{"formula": "I8BrCl3", "sg": "P1, triclinic", "xc": "r²SCAN+D3(BJ)", "remark": "doubtful: it relaxed to a cell whose proportions differ from the given one's by over 8%", "electron band mass [m_e]": 0.83}
{"formula": "Mo4S7Se", "sg": "Cm", "xc": "HSE06+D3(BJ)", "ΔEf [eV per atom]": -1.04}
{"formula": "SiGe3Te4I4", "sg": "P1, triclinic", "xc": "BEEF-vdW", "ΔEf [eV per atom]": -0.25}
{"formula": "Nb", "sg": "Fddd, orthorhombic", "case": "at 6 GPa", "xc": "r2SCAN", "density of electronic states g(E) within roughly 0.2 eV on either side of the Fermi level [states/eV per atom]": 1.034, "mean Fermi speed [10⁵ m/s]": 5.946}
{"formula": "intermetallic TiMo", "sg": "I4/mmm, tetragonal", "case": "on the lattice of TiNb", "xc": "rev-vdW-DF2", "density of electronic states g(E) within roughly 0.2 eV on either side of the Fermi level [states/eV per atom]": 1.508}
{"formula": "intermetallic NiCu2Al", "sg": "P4/mmm, tetragonal", "xc": "HSE06", "remark": "doubtful: it includes the strain energy of another functional's geometry", "ΔEf [eV per atom]": -0.28}
{"formula": "ordered W0.5Mo0.5Si", "sg": "P4mm, tetragonal", "xc": "PBEsol", "⟨ρλ⟩ (orientational average) [10⁻¹⁶ Ω m²]": 22.67, "ρλ perpendicular to the c-axis [10⁻¹⁶ Ω m²]": 21.72, "ρ × λ parallel to the c axis [10⁻¹⁶ Ω m²]": 24.82, "isotropic Poisson ratio (VRH)": 0.228, "polycrystalline longitudinal elastic wave velocity vl [km s⁻¹]": 6.775, "polycrystalline shear wave velocity [km s⁻¹]": 4.022}
{"formula": "Ta2Mo3", "sg": "I4/mmm", "case": "on the lattice of W2Mo3", "xc": "HSE06", "density of electronic states g(E) within roughly 0.2 eV on either side of the Fermi level [states/eV per atom]": 0.407}
{"formula": "intermetallic Cr2MoRh9", "sg": "P-3m1, trigonal", "xc": "PBEsol+SOC", "density of electronic states g(E) within roughly 0.4 eV on either side of the Fermi level [states/eV per atom]": 0.976, "highest spin magnetic moment among all atomic sites [μB]": 2.084, "maximum on-site orbital magnetic moment (absolute value) [μB]": 0.018}
{"formula": "Cd2Al", "sg": "Cmmm", "case": "on the lattice of Zn2Al", "xc": "HISS", "density of electronic states g(E) within roughly 0.2 eV on either side of the Fermi level [states/eV per atom]": 0.239}
{"formula": "TiSi (titanium silicide)", "sg": "Cmcm, orthorhombic", "xc": "r2SCAN", "K0 [GPa]": 154}
{"formula": "ZrTi2CuCd2", "sg": "I4/mmm", "xc": "AM05", "net magnetization [Bohr magnetons per atom]": 0.11}
{"formula": "Mg2Cd2SSe3", "sg": "P3m1, trigonal", "case": "+2% biaxial strain in the (11-20) plane", "xc": "PET-MAD-S 1.6+D3(BJ) (machine-learned potential)", "E(ε) − E(0) [meV per atom]": 5.108, "average in-plane normal stress (+ tensile, − compressive) [GPa]": 1.538}
{"formula": "lonsdaleite (C)", "case": "started as lonsdaleite", "expt.": "C (Fd-3m): smallest direct gap = 7.3 eV (ultraviolet reflectance with Kramers-Kronig analysis)", "xc": "HSE06", "computed direct gap Eg,dir [eV]": 6.358}
{"formula": "InSbO3", "sg": "R3m, rhombohedral", "xc": "r²SCAN+rVV10", "ΔEf [eV per atom]": -1.59}
{"formula": "NaHS", "sg": "I4/m, tetragonal", "case": "-1.2% biaxial strain in the (001) plane", "xc": "SevenNet-0 (machine-learned potential)", "atomic volume [Å³ per atom]": 18.4}